Task: estimate the DFT (r2SCAN) result for rhombohedral VMo3 (R-3m) (without spin polarization).
Answer: heat of formation -0.10 eV per atom

Task: estimate the DFT (r2SCAN) result for tetragonal RbCaRu4SiAs3 (I4/mmm).
Answer: D_calc 6.43 g/cm^3, decomposition energy (negative if stable) -23 meV per atom, cohesion energy 4.80 eV per atom and density of states at the Fermi energy 0.21 per eV per atom

Q: What does DFT (r2SCAN) give for cubic Cu2NiO4 (Fd-3m)?
A: The highest magnetic moment on any atom is 1.70 μ_B, the net magnetization is 0.00 T, the Fermi-level spin polarization magnitude is 0.0 % and the energy of the lowest non-ferromagnetic order relative to the ferromagnetic state is -19 meV per magnetic atom.

Task: estimate the DFT (PBE) result for chernovite (YAsO4).
Answer: magnetic moment 0.00 Bohr magnetons per atom

Task: estimate the DFT (r2SCAN) result for orthorhombic ThNiSi2 (Cmcm).
Answer: magnetic moment 0.00 Bohr magnetons per atom

Task: estimate the hybrid DFT (HSE06) result for hexagonal La3AgSiSe7 (P63).
Answer: cell volume per atom 26.0 A^3/atom
Experimentally, it has a volume of 24.16 Å³/atom (diffraction).

Task: estimate the DFT (PBE) result for orthorhombic NaBF4 (C2221).
Answer: D_calc 1.40 g/cm^3, decomposition energy (negative if stable) 27 meV per atom and cohesion energy 4.92 eV per atom
Experiment gives NaBF4 (phase not stated) a density of 2.47 g/cm³ (298 K, orthorhombic crystals).

Task: estimate the hybrid DFT (HSE06) result for triclinic Cu5Ti2I13 (P1).
Answer: theoretical direct band gap 1.10 eV

Task: estimate the r²SCAN+D3 result for monoclinic AsCl9 (C2/c).
Answer: theoretical electronic band gap 1.40 eV

Q: What does DFT (PBE) give for orthorhombic BaCaPb (Pnma)?
A: The cell volume per atom is 39.6 A^3/atom.

Task: estimate the r²SCAN+D4 result for Cd(OH)2 (Fdd2).
Answer: magnetic moment 0.00 Bohr magnetons per atom

Task: estimate the r²SCAN+rVV10 result for monoclinic Ta2NiTe2 (C2/m) (remark: the magnetic order is undecided).
Answer: magnetic moment 0.00 Bohr magnetons per atom